Simulation summary

4H-SiC in P63mc, (10-10) surface, 8.0 Å film, hydrogen-capped
functional: MS2
calculated band gap Eg: 3.12 eV
experiment: bulk SiC (4H, P63mc): band gap 3.26 eV (indirect)

wurtzite CdS in P63mc, no. 186
functional: PBEsol
calculated band gap Eg: 1.09 eV
experiment: band gap 2.42 eV (bulk)

SnGeS2Se2 in Pm, no. 6, isolated sheet, 2L
functional: PBE+D3(BJ)
calculated band gap Eg: 0.22 eV

SnNb2S6 in C2/m, no. 12, isolated sheet, 1-layer-thick film
functional: PBE+D3(BJ)
calculated band gap Eg: 0.00 eV

YIn2GaN4 in Cm, (010) surface, 5.4 Å film
functional: r2SCAN+D3(BJ)
calculated band gap Eg: 0.80 eV

(10-10) TlIn surface in R-3m, no. 166, 7.0 Å thin film
functional: PBE
calculated band gap Eg: 0.00 eV
experiment: bulk TlIn (phase not stated): band gap 0 eV (a metal, no gap)

zinc-blende AlP in F-43m, no. 216
functional: B3LYP
calculated band gap Eg: 3.02 eV
experiment: band gap 2.45 eV (300 K, indirect absorption edge)

(110) ordered Hf0.8Zr0.2C surface in C2/m, no. 12, 6.2 Å thin film
functional: PBEsol
calculated band gap Eg: 0.00 eV

ScInAlGaO6 in Cm, no. 8
functional: PBEsol
calculated band gap Eg: 2.80 eV

(11-20) B2NP surface in P3m1, no. 156, 4.3 Å thin film
functional: HSE06@PBE
calculated band gap Eg: 1.03 eV

Ta3GeSi5, (001) surface slab, approximately 13 Å in thickness, {0001}-oriented with respect to the parent hexagonal axes
functional: PBE
calculated band gap Eg: 0.00 eV

2H-CuInO2 in P63/mmc, (11-20) surface, 8.3 Å film
functional: PBE+D4
calculated band gap Eg: 0.15 eV

(11-20) ordered PbSe0.5Te0.5 surface in R-3m, no. 166, 4.5 Å thin film
functional: RPBE
calculated band gap Eg: 1.41 eV
experiment: bulk PbSe0.5Te0.5 (alloy, Fm-3m): band gap 0.3 eV (300 K, optical gap)

(110) 3C-AlN surface, 13.9 Å thin film
functional: PBEsol
calculated band gap Eg: 2.66 eV
experiment: bulk AlN (zincblende, F-43m): band gap 5.34 eV

(010) NaCoF4 surface in Cmmm, no. 65, 10.7 Å thin film
functional: PBEsol+U
calculated band gap Eg: 1.97 eV

3R-MoSe2
functional: HSE06@PBE
calculated band gap Eg: 1.16 eV
experiment: MoSe2 (3-layer polytype, R3m): optical gap 1.4 eV (nanostructure, 2 layers, 4 K, photoluminescence)

(100) Ta2Ga3 surface in P4/m, no. 83, 9.5 Å thin film
functional: r2SCAN
calculated band gap Eg: 0.00 eV

(110) GaAs surface, 4.1 Å thin film
functional: HSE06@PBE
calculated band gap Eg: 2.12 eV
experiment: bulk GaAs (F-43m): band gap 1.42 eV (300 K, bulk)

(101) AuTl2 surface in I4/mcm, no. 140, 8.9 Å thin film
functional: PBE
calculated band gap Eg: 0.00 eV
experiment: bulk AuTl2 (CuAl2 type (C16), metastable, I4/mcm): band gap 0 eV (a metal, no gap)

LiCuBr2 in P-4m2, no. 115, isolated sheet, 2L
functional: PBE+D3(BJ)
calculated band gap Eg: 2.16 eV

rhombohedral MoB2
functional: LDA
calculated band gap Eg: 0.00 eV
experiment: MoB2 (phase not stated): band gap 0 eV (a metal, no gap)

Rb2ScInF6 in Fm-3m, no. 225
functional: PBE
calculated band gap Eg: 3.87 eV

Sc2SnO5, (001) surface slab, with a thickness of about 10 Å, orientation given in the ordered crystal's own axes
functional: HSE06
calculated band gap Eg: 4.80 eV

KLaPdO3 in C2/m, no. 12
functional: PBE0@PBE
calculated band gap Eg: 2.83 eV